DFT results

Formula & Symmetry & Functional & Remark & Volume [Å³/atom] & experiment \\
\hline
monoclinic Al2Ga4Sb2PN3 & Pm & PET-MAD-S 1.6 (machine-learned potential) & - & 19 & - \\
tetragonal TlCu2Se2 & I4/mmm & r2SCAN & - & 21 & - \\
WSiC2 & Pmn21 & PBEsol & - & 11 & - \\
cubic GaB3Sb4 & P-43m & PBEsol & - & 20 & - \\
wurtzite gallium nitride & - & Tersoff (force field) & - & 11 & volume = 11.52 Å³/atom (diffraction) \\
orthorhombic IrMn2Mg & Ama2 & MACE-MPA-0 (machine-learned potential) & not the ground state & 15 & - \\
rhombohedral PbCdSSe & R3m & PBEsol & - & 24 & - \\
Al2InGa3N6 & P31m & PET-MAD-S 1.6 (machine-learned potential) & - & 12 & - \\
Ca3GeO & Imma & PBEsol & - & 20 & Ca3GeO (Pm-3m): volume = 21.14 Å³/atom (diffraction) \\
orthorhombic Al2InSb3 & Imm2 & PBEsol & - & 31 & - \\
rhombohedral IGZO & R3m & SevenNet-l3i5 (machine-learned potential) & - & 12 & - \\
orthorhombic MoTi & Cmmm & SevenNet-0 (machine-learned potential) & - & 16 & - \\
cubic ordered GaSb0.25As0.75 & P-43m & PET-OMat-S (machine-learned potential) & - & 25 & - \\
orthorhombic ordered ZnSe0.6Te0.4 & Imm2 & PBE & - & 26 & - \\
rock-salt lead selenide & - & PBEsol & - & 28 & volume = 28.45 Å³/atom (120 K, diffraction) \\
Ba2Mg3Hf2Co2 & P2/m & PBE & - & 25 & - \\
trigonal ZrSSe & P-3m1 & LDA & - & 22 & - \\
tetragonal ordered Hg0.5Zn0.25Cd0.25Te & I-42m & PBEsol & - & 33 & - \\
rhombohedral Ga2Li3 & R-3m & PBEsol & - & 15 & volume = 15.30 Å³/atom (diffraction) \\
hexagonal-diamond germanium & - & PBE & - & 24 & Ge (Fd-3m): volume = 22.64 Å³/atom (298 K, diffraction) \\
rhombohedral ordered Ge0.25Si0.75C & R3m & GFN1-xTB (tight binding) & - & 12 & - \\
zinc-blende ZnTe & - & PBE & - & 30 & volume = 28.22 Å³/atom (diffraction) \\
half-Heusler BiPtDy & - & SevenNet-l3i5 (machine-learned potential) & - & 26 & - \\
trigonal sodium tellurite & P-3 & MACE-MPA-0 (machine-learned potential) & - & 16 & Na2TeO3 (P21/c): volume = 14.67 Å³/atom (diffraction) \\
tetragonal ZrHf2CN2 & I4mm & r2SCAN & - & 12 & - \\
orthorhombic SnCs2Br3Cl3 & Fmm2 & rSCAN & - & 34 & - \\
Zr2Se3S & P21 & GFN1-xTB (tight binding) & - & 22 & - \\
rhombohedral ferric sulfide & R-3c & PBE & - & 14 & - \\
alpha-cristobalite silica & - & BKS (force field) & - & 13 & volume = 14.27 Å³/atom (diffraction) \\
orthorhombic Bi2Li9Sb & Immm & PBE & - & 19 & - \\
monoclinic Sn4GeCSi10 & Cm & SevenNet-0 (machine-learned potential) & - & 22 & - \\
CrSi2-type niobium digermanide & - & PET-MAD-S 1.6 (machine-learned potential) & - & 16 & - \\